Calculated properties

r2SCAN+rVV10 predicts that Fe13Co2Ir (space group P4/mmm) has a mean atomic volume of 11.7 Å^3/atom.
DFT-PBEsol predicts that HgZn4S4Se (space group Imm2) has a mean atomic volume of 21.0 Å^3/atom.
DFT-HSE06 gives W a mean atomic volume of 15.8 Å^3/atom. Experimentally, it has a volume of 15.85 Å³/atom (298 K, diffraction).
DFT-PBEsol predicts that NaCl-type HgS has a mean atomic volume of 20.4 Å^3/atom. In experiments on HgS (F-43m), the volume is 25.05 Å³/atom (diffraction).
SG4 gives orthorhombic YNi4Si (space group Cmmm, orthorhombic) a mean atomic volume of 13.2 Å^3/atom.
SevenNet-l3i5 (machine-learned potential) gives orthorhombic IrF4 (space group Fdd2, orthorhombic) a mean atomic volume of 13.6 Å^3/atom.
DFT (LDA) predicts that NiAs-type ZrTe (space group P63/mmc) has a mean atomic volume of 23.0 Å^3/atom. Experimentally, it has a volume of 22.49 Å³/atom (diffraction).
PET-OMat-S (machine-learned potential) predicts that Zr2CoSi2 (space group C2/m) has a mean atomic volume of 16.1 Å^3/atom.
rVV10 predicts that monoclinic Bi2In2Sb2Te9 (space group C2/m, monoclinic) has a mean atomic volume of 34.3 Å^3/atom.
DFT-r2SCAN gives monoclinic Y2Fe3RuAs2P2 (space group C2, monoclinic) a mean atomic volume of 15.1 Å^3/atom.
DFT-r2SCAN predicts that tetragonal LaPd4AlIn (space group I-4m2, tetragonal) has a mean atomic volume of 18.3 Å^3/atom.
DFT-PBEsol gives tetragonal Ca4In2Ga2P3N (space group I4mm, tetragonal) a mean atomic volume of 22.2 Å^3/atom.
PET-OMAD-S (machine-learned potential) gives monoclinic ZrPdGe (space group P21/m, monoclinic) a mean atomic volume of 16.7 Å^3/atom.
SevenNet-l3i5 (machine-learned potential) gives trigonal La3BiSe2 (space group P-3m1, trigonal) a mean atomic volume of 31.0 Å^3/atom.
DFT-PBEsol predicts that monoclinic Ba3Ca3Mg2 (space group C2/m, monoclinic) has a mean atomic volume of 42.0 Å^3/atom.
DFT-PBEsol predicts that orthorhombic Rb2Au2SeTe (space group Amm2, orthorhombic) has a mean atomic volume of 34.8 Å^3/atom.
MACE-MPA-0 (machine-learned potential) predicts that tetragonal NaCuC2 (space group P4/mmm, tetragonal) has a mean atomic volume of 17.7 Å^3/atom.
DFT (LDA) gives AgIn2BiTe2 (space group I-4m2) a mean atomic volume of 33.9 Å^3/atom.
r2SCAN+D3(BJ) gives monoclinic YClBr2 (space group C2/m, monoclinic) a mean atomic volume of 33.6 Å^3/atom.
PET-OMat-S (machine-learned potential) predicts that orthorhombic La4PtNiPd2 (space group Pmm2, orthorhombic) has a mean atomic volume of 25.1 Å^3/atom.
DFT-PBEsol predicts that monoclinic Fe2Sc4SiGe3 (space group Cm, monoclinic) has a mean atomic volume of 16.3 Å^3/atom.
DFT-r2SCAN predicts that half-Heusler MgCuSb (space group F-43m, cubic) has a mean atomic volume of 19.7 Å^3/atom. When MgCuSb (F-43m) is measured, the volume is 19.55 Å³/atom (diffraction).
DFT-HSE06 predicts that orthorhombic Li3TaNb2Co3Al3 (space group Imm2, orthorhombic) has a mean atomic volume of 12.7 Å^3/atom.
HISS predicts that monoclinic Sc10SbAs7Se2 (space group Pm, monoclinic) has a mean atomic volume of 20.8 Å^3/atom.